Computed values

## TlIn3H4O4 (P1)
r²SCAN+D3(BJ) results
CBM effective mass: 0.35 m0

## Al2AgCuTe4 (#82)
LDA results
enthalpy of formation: -0.30 eV per atom

## Ag2CsF3 (#71)
HSE06 results
remark: without LO-TO splitting
highest-frequency Γ mode without LO–TO splitting: 290 cm-1

## Ag3Ti (#194)
EAM (force field) results
compression modulus: 110 GPa

## SnAl2Ni3 (#164)
HSE06 results
volume per atom: 12.9 A^3/atom

## Ba2MgCrO6 (Fm-3m)
r²SCAN results
remark: doubtful
harmonic mean of the directional hole effective masses: 2.037 m0

## OsNaCsO4 (#82)
SCAN+rVV10 results
CBM effective mass: 3.69 m0

## 1T-germanium disulphide
PBEsol on HSE06 bands + SOC results
electron mobility (directional average, 300 K): 76.00 cm²/Vs
electron mobility (⊥ c, 300 K): 96.82 cm²/Vs
electron mobility (∥ c, 300 K): 34.35 cm²/Vs
μh (300 K, directional average): 42.90 cm²/Vs
300 K ab-plane hole mobility μh: 60.35 cm²/Vs
c-axis hole mobility at 300 K: 7.991 cm²/Vs

## Nb3W5 (#6)
PBEsol results
enthalpy of formation: 0.12 eV per atom

## K2SeI4 (#139)
LDA results
remark: without LO-TO splitting
highest-frequency Γ mode without LO–TO splitting: 160 cm-1

## AgCaSr2 (#99)
HISS results
remark: doubtful
mean Fermi velocity ⟨vF⟩: 3.031 10⁵ m/s

## NiMoGe (#62)
LDA results
electronic density of states near the Fermi level (within about 0.4 eV): 0.712 states/eV per atom

## AlIn5As6 (#156)
HISS results
calculated energy band gap: 1.14 eV

## K2PdO2 (Immm)
r²SCAN results
lattice parameter a: 3.137 Å
unit-cell edge length b: 6.052 Å
c-axis length: 8.508 Å
calculated density: 4.453 g/cm^3
mean nearest-neighbour (NN) spacing: 2.335 Å
observed: a = 8.523, b = 6.089, c = 3.119 Å (X-ray diffraction, on the paper's own axes), density = 4.436 g/cm³ (X-ray density, X-ray diffraction)

## IrPt3 (P4/mmm)
r²SCAN results
volume per atom: 15.0 A^3/atom

## Zn2P (#225)
LDA results
remark: without LO-TO splitting
highest-frequency Γ mode without LO–TO splitting: 186 cm-1

## dilithium peroxide (LiO) (#187)
r²SCAN results
volume per atom: 8.1 A^3/atom
observed: LiO (P63/mmc): volume = 8.47 Å³/atom (diffraction)

## ZrTaTi2Si4 (Pm)
PET-OMAD-S (machine-learned potential) results
volume per atom: 15.3 A^3/atom

## AlLi8 (#139)
SevenNet-l3i5 (machine-learned potential) results
remark: doubtful: it relaxed to a cell whose proportions differ from the given one's by over 8%
lowest optical phonon frequency at Γ (imaginary shown as negative): 155.6 cm-1

## PdBaGe3 (#107)
HISS results
electronic density of states near the Fermi level (within about 0.2 eV): 0.310 states/eV per atom

## Ru3W (#194)
PBEsol results
electron-phonon resistivity at 300 K: 23.3 μΩ cm

## CsCa4As3 (P4/mmm)
HSE06 results
calculated Eg (direct): 1.413 eV

## NbP (Pnma)
PBEsol+DMFT results
maximum long-time d-shell magnetic moment in the paramagnetic phase: 0.067 Bohr magnetons
largest instantaneous d-shell moment m_inst: 1.722 Bohr magnetons
mass enhancement m*/m: 1.096

## AgNiSc2 (#123)
r²SCAN+SOC results
electronic density of states near the Fermi level (within about 0.2 eV): 0.719 states/eV per atom

## Au2SiS3 (#36)
HSE06+D3 results
lowest optical phonon frequency at Γ (imaginary shown as negative): 35.39 cm-1

## Fe2As2O7 (#12)
r²SCAN results
remark: doubtful: it relaxed to a cell whose proportions differ from the given one's by over 8%
largest atomic spin magnetic moment: 3.583 Bohr magnetons

## Y3Pt2NiGa3 (P-62m)
PET-OMat-S (machine-learned potential) results
compression modulus: 98 GPa

## CdAu2SiSe2Te2 (#5)
AM05 results
volume per atom: 26.6 A^3/atom

## InTi2 (#194)
LDA results
volume per atom: 17.2 A^3/atom

## MgZr2Au3 (P4/mmm)
EAM (force field) results
remark: doubtful: it relaxed to a cell whose proportions differ from the given one's by over 8%
volume per atom: 20.6 A^3/atom

## GaHg2AgSe4 (#121)
SevenNet-l3i5 (machine-learned potential) results
volume per atom: 28.4 A^3/atom

## CuCaF6 (#148), under biaxial strain of -1.6% in the (0001) plane
WC results
DOS spin polarization near EF: 99.89 %
largest atomic spin magnetic moment: 0.470 Bohr magnetons